First-principles data

ErBe3P3 (R-3, #148) was studied in DFT (r2SCAN), where its me* (∥ ab) equals 0.34 m0 and its electron effective mass along c equals 1.1 m0.

AgBi2F8 (C2/m, #12) was studied in DFT (r2SCAN), where its distance to the convex hull equals 49 meV per atom, its atomisation energy per atom equals 3.53 eV/atom, its volumetric mass density equals 7.62 g/cm^3 and its formation energy with SOC equals -2.101 eV/atom.

C4H12O14P2Zn (P-1) was studied in r2SCAN+rVV10, where its V/N equals 9.1 Å3/atom. As measured, it has a volume of 9.63 Å³/atom (300 K, diffraction).

K2EuIO6 (Fm-3m, #225) was studied in DFT (r2SCAN), where its Eu spin moment magnitude (with SOC) equals 5.90 μB and its total ms (with SOC) equals 5.98 μB per formula unit.

The 121Sb Mössbauer spectrum of Ni12CuSb3 (P4/mmm) was studied in DFT (r2SCAN), where its ⟨δ⟩ relative to InSb equals 2.96 mm/s.

UOs3 (Pm-3m) was studied in DFT (r2SCAN), where its Bader volume averaged over U sites equals 15.6 Å³ and its Bader volume averaged over Os sites equals 16.2 Å³.

K2SrOsO5 (Immm, #71) was studied in DFT (r2SCAN), where its hole effective mass along [010] equals 3.3 m0 and its hole effective mass along the a axis equals 3.6 m0.

Within r2SCAN+rVV10, the 121Sb Mössbauer spectrum of FrK2Au3Sb2 (R-3m) is found to have a Sb Mössbauer isomer shift with respect to InSb of 0.79 mm/s, a quadrupole coupling eQV_zz at the Sb site of -0.83 mm/s, an antimony electric field gradient (Vzz) of 1.88 ×10²¹ V/m² and an EFG asymmetry parameter η at the Sb site of 0.00.

BaGd2S4 (Pnma, #62) was studied in r2SCAN+rVV10, where its barium electric field gradient (Vzz) equals -2.81 ×10²¹ V/m², its EFG asymmetry parameter η at the Ba site equals 0.95, its magnitude of CQ(Ba) equals 16.0 MHz and its highest nuclear quadrupole resonance frequency of barium equals 9.14 MHz.

Ta4NbMo3 (Pmmm) was studied in DFT (r2SCAN), where its calculated bandgap equals 0.00 eV.

YAlB4 (Cmmm, #65) was studied in DFT (r2SCAN), where its unscreened Drude plasma energy equals 4.30 eV, its minimum unscreened ħω_p over polarizations equals 3.08 eV, its energy of the lowest plasmon mode equals 18.95 eV, its total solar absorptance of an opaque surface equals 46 %, its visible transmittance T_vis at a film thickness of 10 nm equals 39 % and its hyperbolic window width equals 0.00 eV.

Sc3Hf4Zr2 (P-1) was studied in DFT (r2SCAN), where its calculated bandgap equals 0.00 eV.

YNi3Al2 (P6/mmm, #191) was studied in DFT (r2SCAN), where its Y-4d N(EF) per eV per Y atom equals 0.57, its Ni-3d N(EF) per eV per Ni atom equals 0.40 and its Al-3p N(EF) per eV per Al atom equals 0.36.

Within DFT (r2SCAN), Zr2Cr4Al3C3 (C2/c) is found to have a maximum spin moment within an atomic sphere of 1.34 μB and an energy of the most stable non-altermagnetic spin configuration with respect to the most stable altermagnetic one of -33 meV per magnetic atom.

Within DFT (r2SCAN), EuZnGeS4 (Fddd, #70) is found to have a resistivity–mean free path product along the worst axis of 280 ×10⁻¹⁶ Ω m² and a degree of spin polarization of the current of 2 %.

Rb2CaCdAs2 (P-4m2) was studied in r2SCAN+rVV10, where its minimum calcium–arsenic bond distance d_min equals 2.87 Å, its minimum cadmium–arsenic bond distance d_min equals 2.87 Å and its minimum rubidium–arsenic bond distance d_min equals 3.59 Å.